Calculated properties

[HSEsol] CaPtAl (No. 62): theoretical band-gap energy = 0.00 eV
[HSEsol] K2MgH4 (No. 139): theoretical band-gap energy = 4.31 eV
[GGA-PBEsol] AgCu2Al4 (No. 107), (100) face, 4.1 Å thin film: theoretical band-gap energy = 0.00 eV
[GGA-PBEsol] Ca4IrZn (C2/c), (001) surface, 8.2 Å film: theoretical band-gap energy = 0.00 eV
[r²SCAN] Ca3Zn (Pnma), (100) surface, 3.9 Å film: theoretical band-gap energy = 0.00 eV
[HISS] BaMo3Te3, (0001)-oriented slab, t ≈ 11 Å, outermost Ba atoms replaced with Sr: theoretical band-gap energy = 0.00 eV
[HSE06+D3] LiZnCl3 (No. 12), 2D sheet, 2-layer: theoretical band-gap energy = 6.10 eV
[r2SCAN+rVV10] SrNiSi2 (No. 166), (10-10) face, 6.7 Å thin film: theoretical band-gap energy = 0.00 eV
[PBE0@PBE] 6H-PbI2 (No. 156), 2D sheet, 2-layer: theoretical band-gap energy = 3.83 eV [observed: PbI2 (R-3m): band gap = 2.8 eV (film, 2 layers, scanning tunnelling spectroscopy)]
[GGA-PBEsol] ordered Sn2Ge0.5Si0.5C (No. 6): theoretical band-gap energy = 0.00 eV
[GGA-PBEsol] Rb2SrSnTe4 (No. 121), (001) face, 11.9 Å thin film: theoretical band-gap energy = 0.88 eV
[GGA-PBEsol] FeCo5Al4, (110) film, about 8 Å thick, with Ga for the outermost Al: theoretical band-gap energy = 0.00 eV